Calculations on K3Ho2ScTe6 (C2/m) with r2SCAN+rVV10 (remark: 4f levels left out) yield a calculated min. direct gap of 1.91 eV, a calculated band gap with SOC of 1.07 eV and a calculated direct gap Eg,dir with spin-orbit coupling included of 1.62 eV.
With HSE, we obtain for SrCuCrS3 (P2_1/m) a calculated min. direct gap of 1.48 eV.
Calculations on Cs2MoCl4F2 (C2/m) with HSE yield a calculated min. direct gap of 2.02 eV.
Calculations on Rb2HfSi2O7 (P2_1/m) with HSE yield a calculated min. direct gap of 6.51 eV, a calculated band gap with SOC of 6.51 eV and a calculated direct gap Eg,dir with spin-orbit coupling included of 6.51 eV.
With HSE, we obtain for Cu2NiO4 (C2/c) a calculated min. direct gap of 1.57 eV.
Calculations on Ba2LaF7 (P21/c) with HSE yield a calculated min. direct gap of 8.79 eV and a calculated band gap with SOC of 8.71 eV.
Calculations on BaCeO2Cl (P4mm) with HSE yield a calculated min. direct gap of 2.43 eV.
With HSE, we obtain for Hg2SnS2Br2 (P2_1/c) a calculated min. direct gap of 2.84 eV, a calculated band gap with SOC of 2.67 eV and a calculated direct gap Eg,dir with spin-orbit coupling included of 2.82 eV.
With HSE, we obtain for La(OH)Se (P21/m) a calculated min. direct gap of 3.62 eV, a calculated band gap with SOC of 3.15 eV and a calculated direct gap Eg,dir with spin-orbit coupling included of 3.51 eV.
With r2SCAN+rVV10, we obtain for ordered In0.5Al0.5Se (Cm) a calculated min. direct gap of 1.55 eV.
Calculations on C10H18Cu3N4O16P4 (P-1) with HSE yield a calculated min. direct gap of 3.82 eV.
Calculations on strontium germanate (P2_1/c) with HSE yield a calculated min. direct gap of 5.27 eV and a calculated band gap with SOC of 5.22 eV. In the lab, SrGeO3 (cubic perovskite, Pm-3m) shows a smallest direct gap of 3.5 eV and a band gap of 2.7 eV.